NbYO₂Se₂ (P-4m2, #115), lattice parameters set to YNbO₂S₂ values by r2SCAN meta-GGA → theoretical band gap 0.15 eV
Zr₂HfS₆ (P-3m1, #164) by MACE-MPA-0 (machine-learned potential) → volume 18.4 Å³ per atom
rock salt silver monochloride, ε_biax = +1.5% in the (110) plane by DFT (PBEsol) → density 5.857 g/cm³, mean distance to the nearest neighbour 2.712 Å, shortest distance from Ag to its first shell of neighbours 2.712 Å, longest distance from Ag to its first shell of neighbours 2.763 Å, strain normal to the (110) plane -2.283 % [experiment: unstrained AgCl (face centered cubic, Fm-3m): density = 5.56 g/cm³]
beta-caesium lead triiodide by DFT (PBEsol) → mean electron mass 0.19 electron masses
SiGeO₄ (Cmmm, #65) by GW (G₀W₀@PBE) → theoretical band gap 4.69 eV
Cu3PS4 (Pmn21) by DFT (PBEsol) (remark: doubtful) → hole mass (harmonic mean over directions) 0.677 m_e
trigonal elemental selenium by r2SCAN+D3(BJ) → volume 27.0 Å³ per atom [experiment: volume = 27.10 Å³/atom (diffraction)]
InB₂N₃ (C2/m, #12) by r2SCAN+rVV10 (remark: doubtful: the cells may differ in a second way, such as a distortion that only some of them made, so their differences needn't come from the stated change) → theoretical band gap 0.51 eV